DFT results

| Crystal | Symmetry | experiment | Method | Remark | Magnetic moment [Bohr magnetons per atom] |
|---|---|---|---|---|---|
| RbY21Ni14Si14Cl14 | P-6 | - | r2SCAN+rVV10 | - | 0.00 |
| AlB2Co2 | C2/m | - | r2SCAN | - | 0.00 |
| As4Mn3 | C2/m | - | r2SCAN | - | 1.32 |
| Li5Mo7N12 | Pm | - | r2SCAN | - | 0.00 |
| Lu2Mn2O7 | Fd-3m | saturation moment per atom = 0.4727 μB (powder, 5 K, magnetization versus field) | r2SCAN | - | 0.55 |
| In2Te2Se | R-3m | - | r2SCAN | - | 0.00 |
| CrMgO4 | Cmcm | - | HSE06 | - | 0.00 |
| GdLaO3 | P3m1 | - | r2SCAN | the magnetic order is undecided | 1.40 |
| O3PdSr2 | Imm2 | - | r2SCAN+rVV10 | - | 0.00 |
| C4Hf3Hg4Zr2 | R-3m | - | r2SCAN | - | 0.00 |
| B8FeV7 | Pmm2 | - | r2SCAN | - | 0.00 |
| N9Ta7 | P321 | - | r2SCAN | - | 0.00 |
| Pb8Bi9Te9 | C2/m | - | rev-vdW-DF2 | - | 0.00 |
| NiPt2Sn6 | Immm | - | r2SCAN | - | 0.00 |
| Lu2S4Sn | Fd-3m | - | r2SCAN+rVV10 | - | 0.00 |
| cubic Ba2CaO6W | - | - | r2SCAN | - | 0.00 |
| AuCTaV | P-3m1 | - | r2SCAN | - | 0.00 |
| Ba4Mn8O27Sr5Ti | R-3m | - | r2SCAN | - | 0.00 |
| CSnTi3 | Pm-3m | - | r2SCAN | - | 0.00 |
| CoZr3 | Pnma | - | BEEF-vdW | - | 0.00 |
| GaS2ScTe | P-3m1 | - | HSE06+D3 | - | 0.00 |
| Mn2Co2NiRhSn2 | R3m | - | r2SCAN | - | 1.38 |
| BeIrSr2 | R3m | - | r2SCAN | - | 0.00 |
| CFTh2 | R-3m | - | r2SCAN+rVV10 | - | 0.00 |
| GaGe3Ti2 | Pmma | - | r2SCAN | - | 0.00 |
| B2MgO5Rb2 | C2 | - | r2SCAN | - | 0.00 |
| Al2F14NiZn2 | P-3 | - | r2SCAN+rVV10 | - | 0.00 |
| F5LiOTe | P-1 | - | r2SCAN | - | 0.00 |
| GaAl2C | P63/mmc | - | r2SCAN | - | 0.00 |
| Fe2P-type FeMnP | - | - | r2SCAN | - | 1.50 |
| Mn4O24Te4Y2Zn | P-1 | - | r2SCAN+U | - | 0.00 |
| ordered MgHf0.5Ti0.5O3 | R3 | - | r2SCAN+U | - | 0.00 |